DFT results

## CCrNTi [P$\bar{1}$, no. 2], neutral $\mathrm{V_{Cr}}$ defect (next to 4 C and 2 N), 32-atom cell, from the pure elements
HSE06 results
remark: doubtful: it includes the strain energy of another functional's geometry
formation energy E$_f$: 4.7 eV

## Fe3Pt2Ni [C2/m], (100) surface, 12.8 Å film
PBEsol results
density of states within about 0.2 eV of the Fermi energy: 0.807 states/eV per atom
near-E$_F$ spin polarization: -53.54 %
max. atomic spin moment m$_s$: 2.878 μB

## S$_3$Sb$_2$ [P$\bar{1}$, no. 2], nanosheet, 1 layer
MVS results
CBM depth below vacuum: 3.1 eV

## Ba$_2$O$_6$RhZr [Fm$\bar{3}$m, no. 225]
PBEsol+DMFT results
maximum PM-phase persistent d-shell moment: 0.754 μB
max. instantaneous d moment: 1.400 μB

## GeLi$_2$RaTe$_4$ [I$\bar{4}$2m, no. 121]
PET-MAD-S 1.6 (machine-learned potential) results
V/N: 34 Å^3/atom

## Mg5Ta4 [I4/mmm]
r2SCAN+rVV10 results
remark: doubtful: it includes the strain energy of another functional's geometry
formation energy: 0.2 eV/atom

## S$_4$TeZr, neutral $\mathrm{Te_{Zr}}$ defect in a sheet, 36-atom cell, from the pure elements
SevenNet-l3i5 (machine-learned potential) results
formation energy E$_f$: 4.7 eV

## Co$_2$GeZn [P4/mmm, no. 123]
HSEsol results
density of states within about 0.4 eV of the Fermi energy: 0.367 states/eV per atom

## Y2Si2O7 [P43212]
SevenNet-0+D3(BJ) (machine-learned potential) results
V/N: 12 Å^3/atom
experimental value: Y2Si2O7 (C2/m): volume 12.91 Å³/atom (100 K, diffraction)

## In$_2$S$_3$ [Pbam, no. 55], nanosheet, 1 layer
rVV10 results
CBM depth below vacuum: 4.8 eV

## NbPd$_2$Pt$_4$, slab model of the (110) surface, about 11 Å thick (on the ordered crystal's own axes)
r2SCAN results
calculated bandgap energy: 0.0 eV

## Ga$_3$NPSb [Imm2, no. 44]
PBEsol results
V/N: 19 Å^3/atom

## K$_2$MgSnTe$_4$ [I$\bar{4}$2m, no. 121]
HSE06 results
formation energy: -0.9 eV/atom

## B$_2$CuO$_6$Sn [P$\bar{1}$, no. 2], neutral $\mathrm{V_{O}}$ defect (site 2 of 3), 30-atom cell, from the pure elements
PBEsol results
formation energy E$_f$: 4.8 eV

## NaBiF6 [R-3], neutral F vacancy, 32-atom cell, from the pure elements
PBEsol results
remark: doubtful: it relaxed to a cell whose proportions differ from the given one's by over 8%
formation energy E$_f$: 2.4 eV

## MgCd4O5, (001) film, about 9 Å thick
HSE06 results
remark: doubtful: this k-mesh is coarse for a metal
ionization potential (IP): 5.5 eV

## CuNi$_2$Ru [Cm, no. 8], $\mathrm{Pt_{Cu}}$ defect, 1 in 9
r2SCAN results
remark: doubtful
total spin magnetic moment of the cell: 18.03 μB

## SbSeZr [C2/m, no. 12], $\mathrm{Pb_{Sb}}$ defect, 1 in 10
r2SCAN results
unit-cell parameter a: 6.823 angstrom
cell length b: 13.23 angstrom
length of lattice vector c: 3.781 angstrom
mean distance between the dopant and its 6 nearest neighbours: 3.041 angstrom
atomic volume change ΔΩ/Ω$_0$: 0.327 %

## FeCoNi2 [P-3m1], (11-20) surface, 3.7 Å film
HSE06 results
remark: doubtful: the run may have ended in a false, metastable or unconverged electronic or spin state
electron work function: 4.0 eV

## (001) ordered Ge$_{0.25}$Si$_{0.75}$ surface [Pmmn, no. 59], 16.4 Å film, hydrogen-capped
LDA results
ionization potential (IP): 4.8 eV

## ScZrRuCo [P4mm], (110) surface, 6.7 Å film
PBEsol results
density of states within about 0.2 eV of the Fermi energy: 1.032 states/eV per atom

## ordered Ga$_{0.5}$Al$_{0.5}$Sb [C222, no. 21], neutral $\mathrm{H_{i}}$ defect, 24-atom cell, from the pure elements
LDA results
remark: doubtful: it includes the strain energy of another functional's geometry
formation energy E$_f$: 1.1 eV

## ordered Mg$_{1.5}$Zn$_{0.5}$SnO$_4$ [Imm2, no. 44], neutral $\mathrm{Zn_{Sn}}$ defect, 28-atom cell
LDA results
total spin magnetic moment of the cell: 1.974 μB
max. atomic spin moment m$_s$: 0.282 μB

## (101) Ag$_2$InSr$_2$ surface [P4/mbm, no. 127], 9.4 Å film
PBEsol results
density of states within about 0.2 eV of the Fermi energy: 0.647 states/eV per atom

## CuO$_6$Ta$_2$ [P$\bar{1}$, no. 2]
r2SCAN results
remark: doubtful
directional harmonic mean hole mass ⟨1/m$_h$*⟩⁻¹: 1.107 m₀

## Co$_3$Cu$_2$ [Cm, no. 8], neutral $\mathrm{V_{Co}}$ defect (site 5 of 6), 30-atom cell, Cu-rich
BEEF-vdW results
remark: doubtful: it includes the strain energy of another functional's geometry
formation energy E$_f$: 1.3 eV

## Ge$_2$Ni$_5$S$_8$Sb [P$\bar{4}$2m, no. 111], middle pair
HSE06 results
remark: doubtful: it includes the strain energy of another functional's geometry
pair interaction energy (negative = attractive): 0.205 eV

## CoNi$_4$Si$_{10}$ [C2/m, no. 12], $\mathrm{Ge_{Si}}$ defect (site 1 of 5), 1 in 30
r2SCAN results
unit-cell parameter a: 6.571 angstrom
cell length b: 3.796 angstrom
length of lattice vector c: 15.66 angstrom
mean distance between the dopant and its 4 nearest neighbours: 2.365 angstrom
atomic volume change ΔΩ/Ω$_0$: 0.623 %

## Sr4Ni4Sn2Si5Ge [Cm]
SevenNet-0 (machine-learned potential) results
v$_t$ (polycrystal): 1.878 km/s
elastic Debye temperature θ$_D$: 231.5 K

## Bi$_2$NaO$_6$Ru [P2$_1$/c, no. 14]
HSE06 results
remark: not the ground state
minimum distance between any two atoms: 1.931 angstrom

## GeMnY [Pnma, no. 62], neutral $\mathrm{V_{Ge}}$ defect, 24-atom cell, from the pure elements
r2SCAN results
formation energy E$_f$: 3.5 eV

## CCrNNb [P4/mmm, no. 123]
HSEsol results
max. atomic spin moment m$_s$: 2.717 μB